Computed values

* AlGa2As3 in No. 156, -2.4% biaxial strain parallel to (10-10), zero out-of-plane strain: GW (G0W0@PBE) calculated minimum direct energy gap 1.490 eV
* CrZrO2 in No. 174: DFT (PBE) density of states within about 0.4 eV of the Fermi energy 0.645 states/eV per atom, spin polarisation near the Fermi level 53.27 %, largest atomic spin magnetic moment 2.901 Bohr magnetons
* PdFe2Mn in No. 47, with the lattice vectors of MnFe2Ni: DFT (PBE) (remark: doubtful) density of states within about 0.2 eV of the Fermi energy 0.963 states/eV per atom, ⟨vF⟩ 3.076 10⁵ m/s, spin polarisation near the Fermi level -4.66 %, largest atomic spin magnetic moment 1.982 Bohr magnetons
* Ta2Ni in No. 225: DFT (PBE) (remark: without LO-TO splitting) highest phonon wavenumber at q = 0 (without LO–TO splitting) 199 cm^-1
* InLi3 in No. 225, with the lattice vectors of Li3Hg: PET-OMat-S (machine-learned potential) (remark: without LO-TO splitting) highest phonon wavenumber at q = 0 (without LO–TO splitting) 369 cm^-1
* ZrSiC2 in P63mc: DFT (PBE) volume 13.5 Å³/atom
* chalcopyrite copper gallium telluride: HSEsol calculated minimum direct energy gap 1.294 eV [lab value: band gap = 1.18 eV (chalcopyrite)]
* barium carbide in No. 191: PW91 formation energy 1.28 eV/atom [lab value: BaC2 (I4/mmm): formation enthalpy = -74.9 kJ/mol, or -0.259 eV/atom (298.15 K)]
* Zn2HgCd3S6 in No. 8: LAK hole effective mass (harmonic mean over directions) 0.475 m0
* cubic BAs in F-43m: DFT (PBEsol) cell parameter a 4.778 angstrom, mass density 5.222 g cm⁻³, mean nearest-neighbour (NN) spacing 2.069 angstrom [lab value: a = 4.777 Å, density = 5.22 g/cm³ (zincblende, 300 K)]
* niobium phosphide in No. 109: DFT (PBEsol) compression modulus 203 GPa [lab value: bulk modulus = 207 GPa (synchrotron XRD in a diamond anvil cell)]
* FeSe in P4/nmm: rev-vdW-DF2 (remark: doubtful) formation energy -0.28 eV/atom [lab value: formation enthalpy = -75.3 kJ/mol, or -0.39 eV/atom (298 K)]
* ordered Mg0.75Zn0.25O in No. 166: DFT (PBE) volume 9.7 Å³/atom
* tetragonal copper(I) iodide, under uniaxial strain of +1% in the [110] direction: PBE+D3(BJ) lowest zone-center optical phonon frequency (negative if imaginary) 17.78 cm^-1
* ordered Sc0.875Al0.125N in No. 12, under uniaxial strain of -2.4% in the [100] direction: DFT (PBEsol) cell parameter a 13.35 angstrom, b-axis length 3.149 angstrom, c-axis length 10.32 angstrom, mass density 4.392 g cm⁻³, mean nearest-neighbour (NN) spacing 2.150 angstrom, distance from scandium to the closest atom in its first coordination shell 2.152 angstrom
* ordered Mg0.2Zn0.8O in No. 156, ε_biax = +0.5% in the (0001) plane: DFT (PBEsol) strain-induced change in total energy 0.326 meV atom⁻¹, average in-plane stress (tensile positive) 1.052 GPa
* GeSiCSn in No. 8, ε_biax = +3% in the (001) plane: DFT (PBE) volume 19.5 Å³/atom
* Al3In in I4/mmm, +2% biaxial strain in the (001) plane: RPBE (remark: doubtful: the k-mesh, or the interpolation on it, may be too coarse) volume 20.0 Å³/atom
* GaAl2PAs2 in P3m1, at 3 GPa: DFT (PBEsol) (remark: without LO-TO splitting) highest phonon wavenumber at q = 0 (without LO–TO splitting) 431 cm^-1
* PbSn2Si in No. 25, ε_biax = +0.75% in the (001) plane: DFT-LDA volume 30.4 Å³/atom
* CsO3Br in No. 160: GW (G0W0@PBE) calculated minimum direct energy gap 6.427 eV
* PtPdSe4 in P21/c, -0.5% biaxial strain in the (001) plane: rev-vdW-DF2 volume 22.1 Å³/atom
* Mg6GeZnSe8 in No. 12: DFT (PBE) effective mass of electrons 0.25 m0
* ordered Mg0.25Cd0.5Zn0.25S in No. 156: DFT (PBEsol) mass density 4.031 g cm⁻³, mean nearest-neighbour (NN) spacing 2.421 angstrom, cell parameter a 4.003 angstrom, c-axis length 13.14 angstrom, mean bond length between the S site and its 4 nearest neighbours 2.458 angstrom